Simulation summary

[PBEsol] NaCl-type AgI, +1.6% biaxial strain in the (001) plane: atomic volume = 27.3 A^3/atom; vs experimental value: unstrained AgI (P6mm): volume = 34.45 Å³/atom (diffraction)
[AM05] rock salt PbS, at 1 GPa: atomic volume = 26.0 A^3/atom; vs experimental value: PbS (Fm-3m) at ambient pressure: volume = 26.06 Å³/atom (250 K, diffraction)
[PBEsol] delta2-MoN: lattice constant a = 2.830 Å, lattice constant c = 5.630 Å, density = 9.354 g cm⁻³, average nearest-neighbor distance = 2.156 Å; vs experimental value: MoN (hexagonal): density = 9.18 g/cm³ (theoretical (full) density)
[PBE+U] Ba3Co2O5 (Immm): lattice constant a = 3.819 Å, b lattice parameter = 4.239 Å, lattice constant c = 20.84 Å
[r2SCAN] ordered Ge0.5Sn0.5S2 (I-4, tetragonal): directional harmonic mean hole mass ⟨1/mh*⟩⁻¹ = 0.672 m_e
[PBE] MnP-type NiSi (Pnma), -0.5% uniaxial strain along [010]: lattice constant a = 5.207 Å, b lattice parameter = 3.324 Å, lattice constant c = 5.643 Å, density = 5.901 g cm⁻³, average nearest-neighbor distance = 2.288 Å, distance from nickel to the closest atom in its first coordination shell = 2.288 Å; vs experimental value: NiSi (Pnma): a = 5.173, b = 3.338, c = 5.605 Å (diffraction, on the paper's own axes); unstrained NiSi (B31 (MnP type), Pnma): density = 5.86 g/cm³
[PBEsol] ZrHfGe2Si2 (C2), on the lattice of ZrTiGe2Si2: average nearest-neighbor distance = 2.624 Å, mean Hf-site bond distance (CN = 14) = 2.942 Å
[PBEsol] wurtzite CdSe (P63mc), -2% uniaxial strain along [0001]: mean transverse strain ε_trans = 0.651 %